Computed values

formula & space group & system & lab value & method & remark & result \\
\hline
hexagonal CaGaPb & P63/mmc & - & - & SevenNet-l3i5 (machine-learned potential) & - & K0 39 GPa \\
cubic MnS2 (manganese disulfide) & Fd-3m & - & - & r²SCAN & - & net magnetization 1.00 μB per atom \\
orthorhombic Sc2Cu2Al2InSn & Cmmm & - & - & PET-MAD-S 1.6 (machine-learned potential) & - & enthalpy of formation -0.33 eV/atom \\
tetragonal CoNi2In & I-4m2 & - & - & AM05 & - & net magnetization 0.48 μB per atom \\
tetragonal Ag6Si & P4/mmm & - & - & PET-OMat-S (machine-learned potential) & - & polycrystalline shear modulus in the Voigt-Reuss-Hill approximation 22.21 GPa; Young's modulus (Voigt–Reuss–Hill average) 60.99 GPa; elastic stiffness constant C11 99.03 GPa; elastic stiffness constant C12 66.27 GPa; elastic stiffness constant C13 72.11 GPa; elastic stiffness constant C33 102.3 GPa \\
rhombohedral CS2 (carbon disulfide) & R-3c & - & - & HSE06+D3 & - & calculated lowest direct bandgap 4.272 eV \\
orthorhombic ordered Zr2ZnIn0.25Ga0.75 & Immm & under biaxial strain of -3% in the (010) plane & - & PET-OMAD-S (machine-learned potential) & - & average volume per atom 17.9 A^3/atom \\
cubic WCo2Al & Fm-3m & using the TaCo2Al cell parameters & - & PBEsol & - & average DOS within approximately ±0.2 eV of the Fermi level 1.141 states/eV per atom; average vF 2.114 10⁵ m/s; spin polarization near EF -45.18 %; maximum spin magnetic moment on a single atom 0.885 Bohr magnetons \\
orthorhombic Pt3Pd2In & Fddd & pressure: 10 GPa & - & MACE-MPA-0 (machine-learned potential) & - & average volume per atom 15.4 A^3/atom \\
rhombohedral RbScTe2 & R-3m & - & - & RPA@r2SCAN & doubtful: it includes the strain energy of another functional's geometry & enthalpy of formation -1.46 eV/atom \\
BaIrO2 & Cmcm & +1% biaxial strain in the (010) plane & - & HSE06 & - & average volume per atom 17.4 A^3/atom \\
Ag2ZnSnSTe3 & Cm & - & - & PBEsol & - & enthalpy of formation -0.19 eV/atom \\
trigonal K2BaMnV2O8 & P-3m1 & under biaxial strain of -1% in the (11-20) plane & - & EV93 & - & maximum spin magnetic moment on a single atom 4.408 Bohr magnetons \\
C4H4I2HgN2 & C2/c & on the lattice of C4H4Br2HgN2 & - & DD-PBE0 & - & calculated lowest direct bandgap 2.679 eV \\
monoclinic ordered WSe0.25Te1.75 & Pm & uniaxial strain ∥ [100]: +2.4% & - & rev-vdW-DF2 & - & harmonic average of the effective mass of holes over crystal directions 1.293 m_0; energy relative to the unstrained structure 5.543 meV per atom; σ (uniaxial, tension positive) 2.953 GPa \\
rhombohedral KPrS2 & R-3m & under biaxial strain of -1.6% in the (0001) plane & - & PBEsol & - & net magnetization 0.50 μB per atom \\
rhombohedral TlUF6 & R-3 & - & - & HSE06 & - & maximum spin magnetic moment on a single atom 1.075 Bohr magnetons \\
monoclinic Ni4Au2Ag3 & C2/m & - & - & HSE06 & - & net magnetization 0.44 μB per atom \\
orthorhombic MnAuNiAl & Pmmm & - & - & rMS-RPBEl & not the ground state & average DOS within approximately ±0.2 eV of the Fermi level 0.602 states/eV per atom; average vF 3.853 10⁵ m/s; spin polarization near EF -24.19 %; maximum spin magnetic moment on a single atom 3.512 Bohr magnetons \\
orthorhombic TaWIrPt5 & Amm2 & - & - & HSE06 & - & calculated band gap 0.00 eV \\
Rh8Ge & I4/mmm & +3% biaxial strain in the (110) plane, other dimensions held & - & r2SCAN+rVV10 & - & average DOS within approximately ±0.2 eV of the Fermi level 1.523 states/eV per atom \\
Sc2Ge3S3Te3 & R3m & - & - & r2SCAN+SOC & - & average DOS within approximately ±0.4 eV of the Fermi level 0.245 states/eV per atom \\
monoclinic ScHfAu4 & C2/m & - & - & r²SCAN & - & average DOS within approximately ±0.2 eV of the Fermi level 0.198 states/eV per atom \\
U2BiN2 & I4/mmm & +2.4% biaxial strain in the (001) plane, other dimensions held & - & PBEsol & - & net magnetization 0.60 μB per atom \\
tetragonal Mo6AlSi & P4/mmm & - & - & WC & - & calculated band gap 0.00 eV \\
monoclinic B2SbAs & Cm & under uniaxial strain of +3% in the [100] direction, other dimensions fixed & - & GLLB-SC & - & average electron effective mass 0.29 m_0 \\
tetragonal Hf2Sn & I4/mcm & - & - & PBEsol & - & enthalpy of formation -0.35 eV/atom \\
monoclinic TiS2 (titanium disulfide) & C2/m & - & TiS2 (P-3m1): volume = 19.14 Å³/atom (diffraction) & rev-vdW-DF2 & - & average volume per atom 21.7 A^3/atom \\
thiospinel CuRh2S4 & - & - & - & LDA & doubtful: the average over energy may be far from the value at the Fermi level itself, and can even change the other way & average DOS within approximately ±0.4 eV of the Fermi level 0.493 states/eV per atom \\
YInRu2O7 & Imma & - & - & SevenNet-l3i5 (machine-learned potential) & not the ground state & average volume per atom 12.0 A^3/atom \\
K2TiFCl4 & P4/mmm & - & - & SevenNet-0 (machine-learned potential) & - & wavenumber of the lowest-lying optical phonon at the Brillouin zone centre (negative if imaginary) 59.70 cm⁻¹ \\
trigonal Hf4PtSe5Te5 & P3m1 & - & - & HSE06 & - & calculated band gap 0.00 eV \\